CdMnCl4 (P2/m) by r2SCAN+rVV10 -> magnetic moment per atom 0.8 Bohr magnetons per atom
Ba3Al2Si2 (Immm), (010) surface, 12.8 Å film by PET-OMAD-S (machine-learned potential) -> γ_surf 0.6 J/m²
magnesium zinc sulfide (Mg6ZnS7) (R-3m), neutral S vacancy defect (site 3 of 4), periodic cell with 42 atoms by DFT-PBE -> average outward displacement of the defect's nearest neighbors -0.083 Å, largest displacement magnitude among host-lattice atoms 0.084 Å
tungsten hafnium tin sulfide (W2HfSnS8) (C2/m) by DFT-PBEsol (remark: doubtful: the cell and its end members may not have kept one structure) -> E_mix (ref. WSnS4 and WHfS4, both Imma) -8.398 meV/atom
strontium nitride (Sr2N) (R-3m), (11-20) facet, 3.8 Å thick by DFT-PBEsol -> average distance from each atom to its closest neighbor 2.336 Å, geometric slab thickness excluding atomic radii 2.096 Å, separation of the closest pair of atoms 2.336 Å
TaVO5 (P2/m) by DFT-PBEsol -> mean interatomic distance between vanadium and its 6 nearest neighbouring atoms 1.917 Å
indium gallium aluminum phosphide (InGaAl2P4) (P-42m), Pb-for-In substitution, substituted fraction x = 1/4 by DFT-r2SCAN -> net magnetic moment of the simulation cell (spin only) 0.926 μ_B, maximum local spin moment 0.091 μ_B
Li (Fm-3m), (001) facet, 6.5 Å thick by revPBE -> D(E) averaged from about 0.2 eV below to about 0.2 eV above EF 0.606 states/eV per atom
orthorhombic La2Ti2O7 (Cmc21), neutral O vacancy defect (site 1 of 7), 44-atom cell, chemical potentials of the pure elements by DFT-PBEsol -> formation enthalpy 5.4 eV
hafnium zirconium sulfide (HfZrS4) (P2/m), 2D sheet, thickness of 2 layers by PBE+D3(BJ) -> EA 5.3 eV
WMoS2Se2 (Pm), sheet, 1 layer by DFT (LDA) (remark: doubtful) -> ionization potential 5.5 eV
tantalum niobium nitride (TaNbN) (P1) by DFT-PBEsol -> ΔEf -1.1 eV atom⁻¹
tantalum niobium sulfide (TaNb3S8), 2D sheet by SevenNet-l3i5 (machine-learned potential) (remark: doubtful: the cell and its end members may not have kept one structure) -> alloy formation energy referenced to the corresponding TaS2 and NbS2 sheets -1.954 meV/atom
cotunnite (PbCl2) (Pnma), (010) surface, 9.0 Å film by HSE06@PBE -> EA 3.3 eV
wurtzite SnC (P63mc) by DFT-PBEsol (remark: doubtful) -> static dielectric constant 14
alpha-Al2O3, (0001) facet, 6.5 Å thick by HSE06@PBE -> calculated band-gap energy 6.9 eV; vs experiment: bulk Al2O3 (R-3c): band gap = 8.8 eV
Li2PdO2 (Immm), (010) surface, 5.7 Å film by HSE06@PBE -> EA 2.6 eV
InBP2, (11-20)-cut slab, roughly 7 angstroms thick, using the ordered phase's crystallographic axes, outermost phosphorus atoms replaced by antimony by DFT-PBE -> ionization potential 4.6 eV
Hf2S3Se (P3m1), Nb-for-Hf substitution (next to 6 S), biaxial ε∥ = -1.5% on (0001), doping level 1/8 by PBE+D3(BJ) (remark: doubtful: the moment doesn't fit the electron count, so bands are partly filled on this k-mesh) -> net magnetic moment of the simulation cell (spin only) 0.503 μ_B, maximum local spin moment 0.280 μ_B
Zn3SSe2 (Cmc21), (100) facet, 17.6 Å thick by DFT-r2SCAN -> EA 3.6 eV
PbSnSTe (R3m), (11-20) facet, 6.5 Å thick by DFT-PBE (remark: doubtful: it includes the strain energy of another functional's geometry) -> γ_surf 0.3 J/m²
Zr5ScGaTe2 (Amm2) by DFT-r2SCAN -> D(E) averaged from about 0.4 eV below to about 0.4 eV above EF 0.462 states/eV per atom, E_mix (ref. Sc6GaTe2 and Zr6GaTe2, both P-62m) -21.71 meV/atom
chromium tantalum carbide (CrTaC2) (R-3m) by DFT-PBEsol -> V/N 10 Å3/atom
In3AsSbP (Cmc21) by revPBE (remark: doubtful: it includes the strain energy of another functional's geometry) -> E_mix (ref. In3AsSb2 and In3AsP2, both Cmc21) 14.81 meV/atom